Calculated properties

LiMn2NaO4 [P2, #3] by PBEsol -> cell length a 2.813 Å, lattice constant b 6.054 Å, c-axis lattice parameter 4.669 Å, mass per unit volume 4.256 g/cm^3, average nearest-neighbor distance 1.979 Å, β angle of the conventional unit cell 90.06 degrees
BaBiNa [P-62m, #189], +0.75% isotropic strain within the (0001) plane by PBEsol -> cell length a 8.624 Å, c-axis lattice parameter 5.078 Å, mass per unit volume 5.625 g/cm^3, average nearest-neighbor distance 3.400 Å, distance from bismuth to the closest atom in its first coordination shell 3.283 Å, maximum distance from Bi to its first-shell neighbors 3.627 Å [expt.: unstrained BaBiNa (P-62m): a = 8.591, c = 5.091 Å (diffraction)]
IrO4Rh [Pmn21, #31], ε_[100] = +1.5%, uniaxial by PBEsol -> cell length a 3.171 Å, lattice constant b 8.902 Å, c-axis lattice parameter 4.456 Å, mass per unit volume 9.480 g/cm^3, average nearest-neighbor distance 1.943 Å, distance from rhodium to the closest atom in its first coordination shell 1.934 Å
NaLiNb2O6 [R3], -1% biaxial strain in the (0001) plane by PBEsol -> cell length a 5.282 Å, c-axis lattice parameter 13.89 Å, mass per unit volume 4.628 g/cm^3, average nearest-neighbor distance 1.951 Å, distance from sodium to the closest atom in its first coordination shell 2.265 Å, maximum distance from Na to its first-shell neighbors 2.489 Å
Cd3Pb2S4Se [Imm2, #44] by PBEsol -> cell length a 4.242 Å, lattice constant b 4.296 Å, c-axis lattice parameter 31.87 Å, mass per unit volume 5.484 g/cm^3, average nearest-neighbor distance 2.632 Å, distance from lead to the closest atom in its first coordination shell 2.810 Å
CaKNbO6Zr [F-43m, #216] by PBEsol -> cell length a 8.083 Å, mass per unit volume 4.520 g/cm^3, average nearest-neighbor distance 2.160 Å
WFe [Cmmm], +1% uniaxial strain along [001] by PBEsol -> cell length a 3.115 Å, lattice constant b 4.183 Å, c-axis lattice parameter 4.121 Å, mass per unit volume 14.83 g/cm^3, average nearest-neighbor distance 2.583 Å, distance from iron to the closest atom in its first coordination shell 2.583 Å
Ru3Sb4 [C2/m], +0.75% uniaxial strain along [010] by PBEsol -> cell length a 12.44 Å, lattice constant b 4.133 Å, c-axis lattice parameter 5.512 Å, mass per unit volume 9.580 g/cm^3, average nearest-neighbor distance 2.634 Å, distance from antimony to the closest atom in its first coordination shell 2.585 Å